DFT results

crystal & space group & system & functional & remark & result & measured \\
\hline
CaSi$_2$ & P6/mmm & lattice parameters set to BaSi$_2$ values & GGA-PBEsol & without LO-TO splitting & highest Γ-point phonon frequency 433 cm⁻¹ & unstrained CaSi2 (layered Zintl phase, R-3m): highest zone-centre phonon 415 cm⁻¹ (powder, Raman spectroscopy) \\
MgRuIrGe & F$\bar{4}$3m & - & TM & - & density of states within about 0.2 eV of the Fermi energy 0.369 states/eV per atom; mean magnitude of the group velocity on the Fermi surface 6.843 10⁵ m/s & - \\
Sc2O2Se & P-3m1 & - & PET-OMAD-S (machine-learned potential) & without LO-TO splitting & highest Γ-point phonon frequency 486 cm⁻¹ & - \\
HfPbGe$_2$O$_8$ & Cmm2 & - & r²SCAN & - & conduction-band effective mass 0.26 m0 & - \\
Y$_2$Cu$_3$Zn & Cm & - & GGA-PBEsol & - & density of states within about 0.2 eV of the Fermi energy 0.661 states/eV per atom; isotropic shear modulus μ (Hill approximation) 21.74 GPa; VRH-averaged elastic modulus E 60.36 GPa; direction-averaged ω$_p$ 4.018 eV; directionally averaged resistivity–mean free path product 13.70 10⁻¹⁶ Ω m²; Poisson's ratio (Hill) 0.388 & - \\
PbSnSSe & C2/m & - & HSE & - & calculated E$_g$^dir 0.253 eV & - \\
CaGe$_2$O$_5$ & P$\bar{1}$ & -1% equibiaxial strain in (100) & HSE & - & calculated E$_g$^dir 4.814 eV; strain energy E$_s$ 2.179 meV per atom; average in-plane stress (tensile positive) -3.081 GPa & - \\
VNi & Pm$\bar{3}$m & - & DFT-LDA & - & density of states within about 0.2 eV of the Fermi energy 1.928 states/eV per atom; mean magnitude of the group velocity on the Fermi surface 2.518 10⁵ m/s; highest spin magnetic moment among all atomic sites 0.000 μ_B & - \\
Ag$_2$Sc$_2$S$_3$Se & C2 & +1% equibiaxial strain in (001) & GGA-PBEsol & - & calculated E$_g$^dir 1.952 eV & - \\
Ti$_2$MnFePt$_4$ & Cmmm & - & PET-OMat-S (machine-learned potential) & - & polycrystalline transverse sound velocity 2.554 km/s; Debye temperature from elastic constants 343.4 K & - \\
ZrS2 & P63mc & +3.6% uniaxial strain along [0001], other dimensions held & rev-vdW-DF2 & - & strain energy E$_s$ 2.582 meV per atom; uniaxial stress (tension positive) 0.926 GPa & - \\
FeSi & P6/mmm & - & HSE & doubtful & ΔH$_f$ -0.03 eV atom⁻¹ & FeSi (FeSi type, P213): formation enthalpy -19.2 kcal/mol \\
anti-CdI2-type Ti$_2$O & - & under uniaxial strain of +2% in the [1$\bar{1}$00] direction & GFN1-xTB (tight binding) & without LO-TO splitting & highest Γ-point phonon frequency 342 cm⁻¹ & - \\
tetragonal BaNi$_2$As$_2$ & I4/mmm & - & HSE & - & density of states within about 0.2 eV of the Fermi energy 0.549 states/eV per atom & - \\
Pt2Te & P63/mmc & - & SOGGA & - & cell volume per atom 18.9 Å3/atom & - \\
Pd$_2$Si & I4/mmm & - & TM & - & density of states within about 0.4 eV of the Fermi energy 0.459 states/eV per atom & - \\